First-principles data

GGA-PBEsol gives an As dopant on a Ge site in Co₂Ge (Pnma, orthorhombic) (dopant: As, 12.5%) a density of states within about 0.4 eV of the Fermi energy of 1.044 states/eV per atom, a spin polarization near the Fermi level of -14.73 %, a net magnetic moment of the simulation cell (spin only) of 5.479 μB and a maximum local spin moment of 0.511 μB. SevenNet-l3i5 (machine-learned potential) predicts that Ga₂CO (P3m1, trigonal) (remark: without LO-TO splitting) has a highest-frequency Γ mode without LO–TO splitting of 642 cm^-1. SCAN predicts that Zr₂SnGeO₈ (Immm, orthorhombic) has an electron effective mass of 0.40 m_0. SevenNet-l3i5+D3(BJ) (machine-learned potential) gives InSe (R3m, rhombohedral) an average volume per atom of 29.8 Å^3/atom. GGA-PBEsol gives the (110) half-Heusler YPtSb surface (6.9-Å-thick slab) an average nearest-neighbor distance of 2.749 Å, a film thickness (nucleus to nucleus) of 4.888 Å and a shortest interatomic distance d_min of 2.684 Å. GGA-PBEsol gives InGa₂Al₃P₆ (Cm, monoclinic) a harmonic mean of the directional hole effective masses of 0.341 m_0, a G_H of 43.71 GPa, a Hill-averaged Young's modulus of 111.4 GPa and a largest normal-mode wavenumber at the simulation cell's Brillouin-zone center of 436.0 cm^-1. GGA-PBE predicts that ordered FeSe₀.₂₅Te₀.₇₅ (Fmm2, orthorhombic) has a theoretical energy band gap of 0.00 eV. MACE-MPA-0+D3(BJ) (machine-learned potential) predicts that the neutral N vacancy (site 7 of 8) in SnGeSi₄N₈ (Pm, monoclinic) (28-atom supercell, elemental reference states) has a formation energy of 1.18 eV. GGA-PBE predicts that the (112̄0) RhCo surface (P6̄m2, hexagonal) (6.6-Å-thick slab) has a magnetic moment of 1.40 μB/atom. GGA-PBE gives the (311) fcc La surface (10.8-Å-thick slab) a density of states within about 0.2 eV of the Fermi energy of 1.698 states/eV per atom. GGA-PBE gives Cd substituting for Cu in NiCuAl (P3m1) (25% Cd) an a-axis lattice constant of 2.737 Å, a c lattice constant of 6.193 Å, a mean dopant–neighbour distance over the 12 closest atoms of 2.747 Å and a volume change per atom of 6.510 %. GGA-PBEsol gives the (11-20) surface of CdSnPAs (R3m) (6.4 Å film) a theoretical energy band gap of 0.00 eV. HSE gives the (112̄0) CdZn₂SeTe₂ surface (P3m1, trigonal) (4.3-Å-thick slab) a theoretical direct band gap of 3.141 eV. GGA-PBE gives the (001) orthorhombic perovskite SrZrO₃ surface (Pnma, orthorhombic) (5.8-Å-thick slab) a VBM depth below vacuum of 4.94 eV. vdW-DF-C09 predicts that Y₃ScB₈ (P6/mmm, hexagonal) has a density of states within about 0.4 eV of the Fermi energy of 0.340 states/eV per atom. PET-OMAD-S (machine-learned potential) predicts that In₄GaAlN₆ (Cm, monoclinic) has a G_H of 67.72 GPa, a Hill-averaged Young's modulus of 176.5 GPa, a largest normal-mode wavenumber at the simulation cell's Brillouin-zone center of 655.4 cm^-1, a ΔH_mix relative to Ga₅AlN₆ (P31m) and In₅AlN₆ (P31m) of -2.368 meV atom⁻¹, a Poisson's ratio from the Hill-averaged bulk and shear moduli of 0.303 and a theoretical Vickers hardness (H_v, empirical model) of 10.22 GPa. Experiment gives NbSe2 (P-6m2) a volume of 21.56 Å³/atom (diffraction). PBE+D3(BJ) gives 4H-NbSe₂ an average volume per atom of 20.6 Å^3/atom. In the lab, Tc (P63/mmc) shows a work function of 4.58 eV (polycrystal). GGA-PBE gives the (10-10) surface of hcp Tc (P63/mmc) (9.4 Å film) a work function of 4.51 eV. r2SCAN+D3(BJ) predicts that a neutral C interstitial in BaAl₂ (Fd3̄m, cubic) (24-atom supercell, Al-rich conditions) (remark: doubtful: it includes the strain energy of another functional's geometry) has a formation energy of 0.75 eV. GGA-PBE predicts that RuNiAl₂ (P4/mmm, tetragonal) has a density of states within about 0.4 eV of the Fermi energy of 0.375 states/eV per atom. GGA-PBE gives a (100)-cut slab of WGeSi (about 8 Å thick, with titanium in place of the outermost germanium) a density of states within about 0.2 eV of the Fermi energy of 0.578 states/eV per atom. GGA-PBEsol predicts that the neutral C vacancy (site 3 of 3) in Al₈BC₅ (R3̄m, rhombohedral) (42-atom supercell, elemental reference states) has a formation energy of 1.79 eV. GGA-PBEsol predicts that the (112̄0) Y₂In surface (P6₃/mmc, hexagonal) (8.0-Å-thick slab) has an average nearest-neighbor distance of 3.147 Å, a film thickness (nucleus to nucleus) of 5.573 Å and a shortest interatomic distance d_min of 3.023 Å. rVV10 gives a 2D sheet of PbO (P4/nmm, tetragonal) (N = 2 layers) an EA of 2.57 eV.